Computed values

1. MgBe3SiC3 (P21/m), compare: mixture: LDA against the same mixture energy in LDA above the mixture of its competing phases 54 meV per atom
2. Li2CN2 (dilithium cyanamide) (I4/mmm): PBE density 1.50 g/cm³, energy above competing phases -349 meV/atom, cohesive energy 5.01 eV/atom; vs experiment: density 1.51 g/cm³ (tetragonal)
3. InAlP2 (I-42d): HSE06 computed band gap 2.3 eV; vs experiment: Al0.5In0.5P (alloy, F-43m): smallest direct gap 2.69 eV (film, 5 K)
4. rhombohedral BiAlO3: HSE06 formation energy -2.1 eV per atom
5. SnP2Se6 (P-31c), start: r²SCAN: GW (G0W0 from r²SCAN) computed band gap 1.2 eV
6. BeHfN2 (P63mc): r2SCAN density 8.61 g/cm³, energy above competing phases 150 meV/atom, cohesive energy 6.39 eV/atom
7. α-Sr2CrO4: r2SCAN density 5.38 g/cm³, energy above competing phases -10 meV/atom, cohesive energy 5.44 eV/atom, states at Fermi level 0.23 per eV per atom
8. CsPd3Bi5 (P6/mmm): r2SCAN density 8.81 g/cm³, energy above competing phases 20 meV/atom, cohesive energy 3.01 eV/atom, states at Fermi level 0.37 per eV per atom
9. Sc2VSi2 (Immm): PBE magnetic moment 0.5 μB per atom
10. Cs3MgF5 (P63/mcm), no spin: r2SCAN density 4.59 g/cm³, cohesive energy 3.96 eV/atom
11. AlAsO3 (aluminium arsenite) (P-31m): r²SCAN+rVV10 volume 16 Å³ per atom
12. CsCrCl3 (cesium trichlorochromate(II)) (Pm-3m): PBE largest atomic moment 3.53 μB, magnetisation 0.36 T, size of the spin polarisation at Fermi level 100 %, lead of parallel spins over the best other order 38 meV per magnetic atom; vs experiment: CsCrCl3 (phase not stated): ordered moment 3.2 μB (for Cr, neutron diffraction)
13. Cs2NiSbAs (Amm2): r2SCAN density 4.90 g/cm³, energy above competing phases 37 meV/atom, cohesive energy 2.79 eV/atom
14. CrB-type ZrPd, (010) surface plane: r2SCAN work function 3.8 eV
15. RbBeAs (C2/m): r²SCAN+rVV10 volume 27 Å³ per atom
16. Zr2RhPd (P4/mmm): r2SCAN shear modulus 28 GPa, Young's modulus 80 GPa